Computed values

Crystal & Space group & System & Theory & Volume [Å³/atom] & experimental value \\
\hline
GeSi7 & P3m1 & -1% biaxial strain in the (10-10) plane & PET-OMAD-S (machine-learned potential) & 20.0 & - \\
tetragonal AgPtPd2 & P4/mmm & - & EAM (force field) & 15.0 & - \\
ceria (CeO2) & - & (111) in-plane biaxial strain of +1% & optPBE-vdW & 13.9 & unstrained CeO2 (Fm-3m): volume = 13.18 Å³/atom (298 K, diffraction) \\
chalcopyrite magnesium silicon arsenide & - & - & SevenNet-l3i5+D3(BJ) (machine-learned potential) & 23.1 & - \\
rhombohedral GaAlNP & R3m & (0001) in-plane biaxial strain of -0.5% & BLYP+D3(BJ) & 15.7 & - \\
stannite Cu2ZnSiTe4 & - & +1.5% strain applied along the [110] axis & PET-OMAD-S (machine-learned potential) & 26.3 & - \\
orthorhombic Ba3SiO & Imma & - & GGA-PBEsol & 29.5 & - \\
monoclinic Gd3CuAg2O6 & C2/m & - & HSE06 hybrid DFT & 16.9 & - \\